First-principles data

Th2PaSbO5 (P4/nmm) | HSE06 | computed band-gap energy 0.0 eV
GaInBeTe₄ (I-4) | r2SCAN+rVV10 | computed band-gap energy 1.2 eV
NaCsTe (P4/nmm) | HSE06 | computed band-gap energy 2.9 eV
InNi₆Sb (P4/mmm) | r²SCAN | computed band-gap energy 0.0 eV
UMoO4F4 (P321) | HSE06 | computed band-gap energy 4.5 eV
beta-AlGaO₃ | HSE06 | computed band-gap energy 5.1 eV; vs experimental value: AlGaO3 (alloy, R-3c): band gap 6.45 eV (film, XPS energy-loss onset)
zircon-type ScPO4 (I41/amd) | HSE06 | computed band-gap energy 6.7 eV; vs experimental value: optical gap 7.5 eV (powder, exciton peak in VUV luminescence excitation spectrum)
PaSiSe (P4/nmm) | r²SCAN | computed band-gap energy 0.0 eV
Zn₂CaN₂ (P-3m1) | r²SCAN | computed band-gap energy 1.1 eV; vs experimental value: band gap 1.8 eV (trigonal P-3m1, powder, 300 K, diffuse reflectance)
AlZn₃KS₅ (Pmn2₁), NSP calculation | r2SCAN+rVV10 | computed band-gap energy 2.4 eV
TaSe₂Br₂ (P-1) | r2SCAN+rVV10 | computed band-gap energy 1.1 eV
Al₄TbSr (R-3m) | r²SCAN (remark: 4f levels left out) | computed band-gap energy 0.0 eV
AlCsSe₂ (C2/c), start: r²SCAN | GW (G₀W₀@r2SCAN) | computed band-gap energy 4.8 eV
AlYGeO₅ (Pbam) | HSE06 | computed band-gap energy 6.0 eV
melilite-type ZnCa₂Ge₂O₇ | r2SCAN+rVV10 | computed band-gap energy 3.6 eV
Al4As2Se3 (Imm2) | HSE06 | computed band-gap energy 2.1 eV
cubic perovskite SrLiF₃ | HSE06 | computed band-gap energy 9.5 eV
Mg₄AsCl₅ (Cmmm) | r2SCAN+rVV10 | computed band-gap energy 2.9 eV
Bi₂Ba₂O₅ (P2₁/c) | HSE06 | computed band-gap energy 2.8 eV
ReBiPbO₇ (P-3) | r2SCAN+rVV10 | computed band-gap energy 2.6 eV
LiDySe2 (R-3m) | r²SCAN (remark: 4f levels left out) | computed band-gap energy 1.9 eV
bismuth oxysulphide (Pnnm) | r²SCAN | computed band-gap energy 1.2 eV
MgBaRaH₆ (P3m1) | HSE06 | computed band-gap energy 3.8 eV
thorium nitride bromide (P4/nmm) | HSE06+D3 | computed band-gap energy 3.5 eV
CuRuTa2S4 (P-1) | r²SCAN | computed band-gap energy 0.0 eV
BiI₂O₆Br (C2) | DD-RSH-CAM with spin-orbit coupling | computed band-gap energy 3.9 eV
BaNb2O6 (Pbam) | r2SCAN+rVV10 | computed band-gap energy 3.1 eV; vs experimental value: BaNb2O6 (C2221): band gap 3.77 eV (powder, diffuse reflectance)
MoTl₂S₄ (I-42m) | HSE06 | computed band-gap energy 2.3 eV
bismuth orthoborate (P2₁/c) | HSE06 | computed band-gap energy 4.4 eV
Be₂P₂Se₆ (P-1) | HSE06+D3 | computed band-gap energy 1.7 eV
HgCuCl₃ (C2/c) | HSE06 | computed band-gap energy 1.3 eV
Al₄CoTc (Cmmm) | r²SCAN | computed band-gap energy 0.0 eV